{"formula": "interface between TaN and BP(001)", "xc": "r2SCAN with HSE06 band edges", "remark": "this method failed a lab check: a barrier's change between two contacts on one III–V crystal; this method failed a lab check: a barrier's change between two nitrides or other such compounds on Si or Ge", "Schottky barrier Φ_n [eV]": 1.07, "Schottky barrier Φ_p [eV]": 0.875}
{"formula": "P4/mmm TiAlN2(001) [rock salt (100)] on Pnna BiNbO4(010)", "xc": "r2SCAN+rVV10", "remark": "this method failed a lab check: work of separation", "interface separation energy [J/m^2]": 1.21}
{"formula": "Bi₂In₄S₉(001)/AlAs(110)", "xc": "r2SCAN+rVV10", "interface separation energy [J/m^2]": 1.24, "shortest interfacial contact distance [Å]": 2.26, "interfacial dipole shift [eV]": -0.0392}
{"formula": "F-43m ZnS(110) on R-3m LiRhO2(0001)", "xc": "r2SCAN+rVV10", "interface separation energy [J/m^2]": 0.484, "shortest interfacial contact distance [Å]": 2.40, "interfacial dipole shift [eV]": 0.936}
{"formula": "N₄Sc₃Ti", "sg": "Cmmm", "xc": "r2SCAN", "magnetic moment [μB per atom]": 0.00}
{"formula": "alpha-gallium oxyhydroxide", "xc": "HSE06", "calculated band gap E_g [eV]": 5.56, "lab value": "GaO(OH) (Pnma): band gap 5.27 eV (film)"}
{"formula": "Pb₂ZrTiO₆(100) [perovskite (110)]/NaTmS₂(101̄4), coincidence cell 2", "xc": "r2SCAN+rVV10", "interface separation energy [J/m^2]": 1.05, "shortest interfacial contact distance [Å]": 2.10, "interfacial dipole shift [eV]": -0.443}
{"formula": "BaO₂(110)/OsSb₂(010) heterostructure", "xc": "r2SCAN+rVV10 with HSE06 band edges", "valence band discontinuity ΔE_v (positive if higher in the film) [eV]": -0.474, "conduction band discontinuity ΔE_c (positive if higher in the film) [eV]": 2.50}
{"formula": "CdSnAs₂(110)/InP(110) heterostructure", "xc": "r2SCAN+rVV10 with HSE06 band edges", "valence band discontinuity ΔE_v (positive if higher in the film) [eV]": 0.522, "conduction band discontinuity ΔE_c (positive if higher in the film) [eV]": -0.668}
{"formula": "Ca(OH)2 on SnSe2", "xc": "r2SCAN+rVV10", "adhesion energy [meV/Å^2]": 11.7, "interlayer spacing [Å]": 2.40, "dipole-induced potential step at the interface [eV]": -0.201}
{"formula": "FeTc/amorphous Al₂O₃ interface", "xc": "r2SCAN", "remark": "a learned potential made the glass; this method failed a lab check: effective work function on HfO₂", "WF_eff [eV]": 4.36}
{"formula": "As₂BaP", "sg": "C2/m", "xc": "r2SCAN", "mass density [g/cm³]": 4.85, "energy relative to competing phases [meV atom⁻¹]": 10, "cohesive energy of the solid [eV per atom]": 3.58}
{"formula": "CaNi₂P₂", "sg": "I4/mmm", "xc": "r2SCAN", "mass density [g/cm³]": 5.17, "energy relative to competing phases [meV atom⁻¹]": -43, "cohesive energy of the solid [eV per atom]": 4.56, "total DOS at the Fermi energy [per eV per atom]": 0.41}
{"formula": "bcc W(110)/CaCN₂(011̄2)", "xc": "r2SCAN+rVV10 with HSE06 band edges", "remark": "this method failed a lab check: a barrier's change between two metals on one substrate", "Schottky barrier Φ_n [eV]": 1.72, "Schottky barrier Φ_p [eV]": 3.14}
{"formula": "Mo₅Si₃(110)/hexagonal BN(0001)", "xc": "r2SCAN+rVV10", "shortest interfacial contact distance [Å]": 3.34, "interfacial dipole shift [eV]": 0.761}
{"formula": "TiAl(001)/ThS₂(100)", "xc": "r2SCAN+rVV10 with HSE06 band edges", "remark": "this method failed a lab check: a barrier's change between two metals on one substrate", "Schottky barrier Φ_n [eV]": -0.147, "Schottky barrier Φ_p [eV]": 1.80}